DFT results

DFT (LDA) predicts that SiGeO4 (Pmma) (2/2 superlattice) has a volume of 18.5 Å³ per atom. DFT-PBE predicts that Hg4TeSSe2 (P3m1) (1/1 superlattice) (remark: doubtful) has a GH of 11.42 GPa, a Hill Young's modulus EH of 31.30 GPa, an elastic stiffness constant C11 of 54.85 GPa, an elastic stiffness constant C12 of 37.40 GPa, an elastic stiffness constant C13 of 27.11 GPa and an elastic stiffness constant C33 of 70.42 GPa. PET-MAD-S 1.6 (machine-learned potential) predicts that Ta2Mo2CN (P2/m) has a GH of 82.65 GPa, a Hill Young's modulus EH of 224.3 GPa, a maximum phonon frequency at Γ (simulation cell) of 668.0 1/cm, a Voigt-Reuss-Hill Poisson ratio ν_VRH of 0.357, a polycrystalline longitudinal elastic wave velocity vl of 5.469 km s⁻¹ and a polycrystalline shear wave velocity of 2.577 km s⁻¹. DFT-PBEsol gives Mn2Cu2Cd2AlIn (P4mm) (2/2 superlattice) a formation enthalpy of 0.08 eV per atom. DFT-r2SCAN predicts that a 2D sheet of lead(II) selenide (2L, θ = 180°, Pb-over-hollow registry) (remark: doubtful) has an electron affinity (EA) of 5.81 eV. MACE-MPA-0 (machine-learned potential) predicts that Ir4Pd3Au3 (Pmmn) (2 + 2 superlattice) has a formation enthalpy of 0.29 eV per atom. rVV10 gives a 2D sheet of WSeTe (180°-twisted bilayer, Se-on-W stacking) (remark: doubtful) an electron affinity (EA) of 3.43 eV. DFT-PBE gives Cu6GaSn (P-6m2) (1 + 1 superlattice) a volume of 13.8 Å³ per atom. DFT (LDA) predicts that 1T-SnSSe has a volume of 22.9 Å³ per atom. DFT-PBE predicts that Pd2GeSi (Pmc21) has a mean density of states in a window of roughly ±0.4 eV centred on EF of 0.281 states/eV per atom. DFT-PBEsol predicts that FeRuSiP (Pm) (2 + 2 superlattice) has a mean density of states in a window of roughly ±0.4 eV centred on EF of 0.584 states/eV per atom, a spin polarization near the Fermi level of -20.48 % and a highest spin moment of any atom of 0.820 μB. DFT-PBE predicts that TiCrN2 (P4/nmm) (2/2 superlattice) (remark: not the ground state) has a total magnetic moment per atom of 0.59 μB/atom. DFT-r2SCAN gives HfZrGeSiO8 (P2) (2 + 2 superlattice) a formation enthalpy of -3.15 eV per atom. PBE+D3(BJ) predicts that ZrSnSe2S2 (Cm) (1/1 superlattice) has a formation enthalpy of -0.91 eV per atom. SevenNet-l3i5 (machine-learned potential) predicts that BaSrTiSnO6 (P4/mmm) (2/2 superlattice) has a compression modulus of 151 GPa. DFT-PBEsol predicts that NaLiNb2O6 (R3) (1/1 superlattice) has a calculated bandgap of 3.19 eV. DFT-PBEsol predicts that a 2D sheet of B2CTe (double layer, interlayer rotation 180°, B–B eclipsed across the interface) (remark: doubtful) has an E_vac − EF of 2.87 eV. PBE+D3(BJ) gives a sheet of GaTe (two layers, turned 180°, Te over a hollow) an ionization potential of 4.81 eV. DFT-PBEsol gives TiVCo4Sn2 (P4/mmm) (1/1 superlattice) (remark: doubtful) a formation enthalpy of -0.27 eV per atom. PET-MAD-S 1.6 (machine-learned potential) predicts that In3AlAs4 (Cm) has a volume of 26.9 Å³ per atom. LAK gives Ge2STe (Cm) (remark: doubtful) an orientationally averaged effective hole mass (harmonic average) of 0.056 m_0. DFT (LDA) gives CdZn3Se2Te2 (P3m1) a calculated bandgap of 0.00 eV. optB88-vdW predicts that a sheet of Ga2SeS (remark: doubtful) has an ionization potential of 6.44 eV. DFT-r2SCAN gives AlGaN2 (P-4m2) (3/3 superlattice) an electron effective mass of 0.27 m_0. PW91 gives AlGaPSb (Pm) (2/2 superlattice) (remark: doubtful: it includes the strain energy of another functional's geometry) a formation enthalpy of -0.29 eV per atom. AM05 predicts that PtPdTe2Se2 (P2/m) (1 + 1 superlattice) has a calculated bandgap of 0.00 eV. DFT-PBE predicts that Ba2Sr2TeSe3 (P4mm) (2/2 superlattice) has an electron effective mass of 0.40 m_0. PET-OMat-S (machine-learned potential) gives PdCoSi2 (Pmc21) a formation enthalpy of -0.53 eV per atom. PBE+D4 gives CuAuAgIn (P4/mmm) (1/1 superlattice) a formation enthalpy of -0.04 eV per atom. DFT-PBE predicts that SrMnO3 (P63/mmc) has a volume of 12.8 Å³ per atom. DFT (LDA) predicts that a 2D sheet of GeScSbSe4 (bilayer, parallel stacking, Se over Sc) (remark: doubtful) has an ionization potential of 5.18 eV. DFT (LDA) predicts that chromium mononitride (P63/mmc) has a volume of 7.7 Å³ per atom. Experimentally, CrN (Fm-3m) has a volume of 8.92 Å³/atom (diffraction).